layered lithium cobaltate by r2SCAN+rVV10 -> elastic constant C33 246 GPa, elastic constant C44 72.6 GPa, elastic constant C66 148 GPa
strontianite (strontium carbonate) in Pnma by vdW-DF2 -> elastic constant C33 95.0 GPa, elastic constant C44 33.2 GPa, elastic constant C66 25.3 GPa
LaRu4Sb12 in Im-3 by DFT (PBEsol) -> elastic constant C33 211 GPa, elastic constant C44 41.8 GPa, elastic constant C66 41.8 GPa
marcasite-type iron diselenide in Pnnm by RPBE -> elastic constant C33 216 GPa, elastic constant C44 67.0 GPa, elastic constant C66 103 GPa
MgCr2O4 in Cmcm by PBE+D3 -> elastic constant C33 370 GPa, elastic constant C44 120 GPa, elastic constant C66 121 GPa
ferrite (iron) by vdW-DF2 -> elastic constant C33 230 GPa, elastic constant C44 72.3 GPa, elastic constant C66 72.3 GPa [experiment: C44 = 116 GPa (bcc, 250 K)]
hexavanadium tridecaoxide in C2/m by BLYP -> elastic constant C33 120 GPa, elastic constant C44 57.3 GPa, elastic constant C66 53.2 GPa
spinel zinc gallate by rev-vdW-DF2 -> elastic constant C33 242 GPa, elastic constant C44 109 GPa, elastic constant C66 109 GPa
calcium hexaboride in Pm-3m by DFT (LDA) -> elastic constant C33 461 GPa, elastic constant C44 39.8 GPa, elastic constant C66 39.8 GPa
goslarite (ZnSO₄·7H₂O) by PBE0 -> elastic constant C33 34.0 GPa, elastic constant C44 11.4 GPa, elastic constant C66 18.5 GPa
α-bismuth(III) telluride by PBE+D3 -> elastic constant C33 46.6 GPa, elastic constant C44 33.6 GPa, elastic constant C66 28.1 GPa [experiment: C33 = 47.68 GPa (single crystal, 300 K), C44 = 27.38 GPa (single crystal, 300 K), C66 = 23.35 GPa (single crystal, 300 K, sound velocity)]
perovskite KMgF3 in Pm-3m by r2SCAN0 -> elastic constant C33 156 GPa, elastic constant C44 52.7 GPa, elastic constant C66 52.7 GPa [experiment: C44 = 49.83 GPa]